DFT results

crystal; symmetry; system; observed; theory; remark; theoretical band-gap energy [eV]
Ba2SrCaS4; P2/m; +1.5% uniaxial strain along [100]; -; sX-LDA; -; 2.5
PtPdH6; #148; -; -; DFT (PBEsol); -; 0.0
SnCu2Y2; #65; -; -; WC; -; 0.0
ZrK3NaSe4; #215; cell parameters taken from NaAg3ZrSe4; -; r2SCAN0; -; 3.5
Te2Se; #186; +3% [1-100] uniaxial strain; -; GW (G0W0 from r2SCAN); -; 0.5
Li3PTeSe3; Cm; +1.5% biaxial strain in the (100) plane, other dimensions held; -; LAK; -; 2.1
In3SbTe2; #71; pressurized to 2 GPa; -; hybrid DFT (HSE06); -; 0.0
Ge2F2IBr; Cc; -; -; hybrid DFT (HSE06); -; 3.4
SnCdBr4; #12; -; -; hybrid DFT (HSE06); -; 3.0
LaRb3Cl6; #148; -; -; WC; -; 4.9
ZnCaTeO5; #15; -; -; evGW@r2SCAN; -; 5.3
NiAs-type BaO; P63/mmc; +2.4% uniaxial strain along [1-100], other dimensions held; unstrained BaO (rocksalt, Fm-3m): band gap 4.0 eV; hybrid DFT (HSE06); -; 3.8
ZnBa2O3; #71; -; -; DFT (PBEsol); -; 1.9
10H-SiC; #156; pressurized to 4 GPa; SiC (6H) at ambient pressure: band gap 3.02 eV (below 5 K); HSEsol; -; 2.9
H; Pa-3; at 1 GPa; H2 (solid, P63/mmc) at ambient pressure: optical gap 11.1 eV (solid hydrogen, absorption edge, approximate); RS-DDH; -; 13.9
CaLa2Mg; P4/mmm; -; -; hybrid DFT (HSE06); -; 0.0
PbO; Imm2; +0.8% biaxial strain in the (001) plane; unstrained PbO (α-PbO litharge, tetragonal, P4/nmm): band gap 1.92 eV; DFT (r2SCAN); -; 1.6
AlInTeS5; P1; -; -; DFT (LDA); -; 1.4
Cu2CdHfSe2Te2; Fmm2; -; -; hybrid DFT (HSE06); -; 1.6
ZnMgSe2; #160; -; -; vdW-DF3-opt1; -; 1.5
SnFeSi; #139; -; -; PBEsol+DMFT; -; 0.0
wurtzite SiGe; P63mc; +2.4% shear strain between [11-20] and [0001]; Si0.5Ge0.5 (alloy, amorphous): optical gap 1.43 eV (film, hydrogenated a-Si,Ge:H, about 50 at.% Ge, magnetron sputtered, Tauc plot); RS-DDH; -; 0.8
TlCs2Cl3; #71; under biaxial strain of +1.5% in the (001) plane; -; SCAN0; -; 5.9
GaAl3Ca6As8; #1; -; -; hybrid DFT (HSE06); -; 1.7
WCrCl6; #148; -; -; hybrid DFT (HSE06); "not the ground state; doubtful"; 0.7
RbLiSO4; F-43m; on the lattice of CsLiSO4; -; B1WC; -; 6.6
Cu3Zn5; #123; -; -; hybrid DFT (HSE06); -; 0.0
YVN2; P63/mmc; on the lattice of YNbN2; -; hybrid DFT (HSE06); -; 0.3
Y2AsN; P4/mmm; -; -; LAK; -; 0.0
Hf2Si3C4Ge; #160; pressurized to 6 GPa; -; DFT (r2SCAN); -; 0.0
Al3In2N5; #160; pressurized to 20 GPa; -; r2SCAN+D4; -; 1.6
Pb2SeTe; #25; -; PbSe0.5Te0.5 (alloy, Fm-3m): band gap 0.3 eV (300 K, optical gap); hybrid DFT (HSE06); -; 0.9